{"formula": "orthorhombic Al2Rh2Y", "sg": "Fmmm", "xc": "r²SCAN", "computed band gap [eV]": 0.0}
{"formula": "rhombohedral KHSe", "sg": "R3m", "xc": "r2SCANh", "computed band gap [eV]": 3.9}
{"formula": "trigonal CdAgLaSb2", "sg": "P3m1", "case": "under 1 GPa pressure", "xc": "HSE06", "computed band gap [eV]": 0.5}
{"formula": "tetragonal ordered Cd0.5Hg0.5S", "sg": "I-42d", "xc": "vdW-DF3-opt2", "remark": "doubtful: the gap is so narrow that the bands may be crossed or inverted", "computed band gap [eV]": 0.1}
{"formula": "half-Heusler BiRhZr", "xc": "GW (G0W0 from PBEsol)", "computed band gap [eV]": 1.3}
{"formula": "α-silver gallium oxide", "case": "under 2.5 GPa pressure", "xc": "M06-SX", "computed band gap [eV]": 2.5, "measured": "AgGaO2 (3-layer polytype, R-3m) at ambient pressure: band gap = 2.5 eV (powder, diffuse reflectance)"}
{"formula": "trigonal Fe2SrSb2", "sg": "P-3m1", "xc": "r²SCAN", "computed band gap [eV]": 0.0}
{"formula": "tetragonal FePdOTe", "sg": "P4/nmm", "case": "-1% uniaxial strain parallel to [110]", "xc": "HSE06", "remark": "doubtful: it relaxed to a cell whose proportions differ from the given one's by over 8%", "computed band gap [eV]": 0.0}
{"formula": "Sr5MgSe4S2", "sg": "C2/m", "xc": "evGW@r2SCAN", "computed band gap [eV]": 4.1}
{"formula": "rhombohedral CaB2HfO6", "sg": "R-3c", "xc": "HSE06", "computed band gap [eV]": 7.0}
{"formula": "V2AgGa", "sg": "P4/mmm", "xc": "r²SCAN", "computed band gap [eV]": 0.0}
{"formula": "orthorhombic HfSc2N", "sg": "Immm", "case": "-1.2% isotropic strain within the (001) plane", "xc": "PBEsol", "computed band gap [eV]": 0.0}
{"formula": "rhombohedral SnY2CaO6", "sg": "R3", "case": "+3% isotropic strain within the (10-10) plane", "xc": "LMBJ", "computed band gap [eV]": 5.5}
{"formula": "orthorhombic CuRuZr4", "sg": "Cmmm", "case": "(100) plane strained biaxially by +1%, remaining dimensions unchanged", "xc": "HSE06", "computed band gap [eV]": 0.0}
{"formula": "tetragonal PbTa2", "sg": "I4/mmm", "xc": "HSE06", "computed band gap [eV]": 0.0}
{"formula": "cubic aurous sulfide", "sg": "Pn-3m", "xc": "QSGW", "computed band gap [eV]": 4.0}
{"formula": "tetragonal Li3AuPt2", "sg": "P4/mmm", "case": "under 3 GPa pressure", "xc": "HSE06", "computed band gap [eV]": 0.0}
{"formula": "Mg2HfGeSe6", "sg": "R3", "xc": "PBEsol", "computed band gap [eV]": 0.0}
{"formula": "tetragonal AlZn3", "sg": "I4/mmm", "xc": "HSEsol", "computed band gap [eV]": 0.0}
{"formula": "BN", "sg": "F-43m", "case": "+3.6% uniaxial strain along [001]", "xc": "r²SCAN", "computed band gap [eV]": 4.6, "measured": "unstrained BN (cubic, F-43m): band gap = 6.4 eV"}
{"formula": "rhombohedral Ga2InBAs4", "sg": "R3m", "case": "-0.8% isotropic strain within the (0001) plane", "xc": "HISS", "remark": "doubtful", "computed band gap [eV]": 0.4}
{"formula": "zinc-blende ZnS", "case": "+2% isotropic strain within the (110) plane", "xc": "GW (G0W0 from HSE06)", "computed band gap [eV]": 3.6, "measured": "unstrained ZnS (zinc blende, F-43m): band gap = 3.7 eV"}
{"formula": "BaSr3Zn4In4", "sg": "Pm", "xc": "PBEsol", "computed band gap [eV]": 0.0}
{"formula": "α-boron", "sg": "R-3m", "xc": "WC", "computed band gap [eV]": 1.5, "measured": "B (β, R-3m): band gap = 1.53 eV (direct)"}